Computed values

## alpha-cristobalite silicon dioxide
PET-OMAD-S (machine-learned potential) results
remark: without LO-TO splitting
highest-frequency Γ mode without LO–TO splitting: 1166 cm-1
measured: highest zone-centre phonon 1196 cm⁻¹ (powder, infrared spectroscopy)

## magnesia (P3m1)
HSE06+BSE results
RI at 589 nm (incl. excitons): 1.792
measured: MgO (Fm-3m): refractive index 1.736 (mean index)

## Hg3ZnS2Te2 (Pmm2)
PBEsol results
GH: 16.02 GPa
VRH-averaged elastic modulus E: 43.61 GPa
Voigt-Reuss-Hill Poisson ratio ν_VRH: 0.361
speed of sound (longitudinal, polycrystalline): 3.175 km/s
speed of sound (shear waves, polycrystal): 1.480 km/s
ΘD (elastic): 163.4 K

## K3ScCl6 (R-3)
HSE06+BSE results
ground-state direct-exciton binding energy: 2.350 eV
lowest bright exciton energy: 3.895 eV
RI at 589 nm (incl. excitons): 1.759

## Cu2GeSSe2 (Cmc21), +2.4% biaxial strain in the (010) plane
B3LYP results
theoretical direct gap Eg,dir: 1.018 eV

## Cd5ZnS5Se (P3m1)
PBEsol results
remark: without LO-TO splitting
highest-frequency Γ mode without LO–TO splitting: 317 cm-1

## zinc lead fluoride (ZnPbF6) (R-3)
SOGGA results
remark: without LO-TO splitting
highest-frequency Γ mode without LO–TO splitting: 522 cm-1

## zincite (zinc(II) oxide), +1.6% biaxial strain in the (11-20) plane
PBEsol results
volume: 12.0 Å³ per atom
measured: unstrained ZnO (P63mc): volume 11.90 Å³/atom (293 K, diffraction)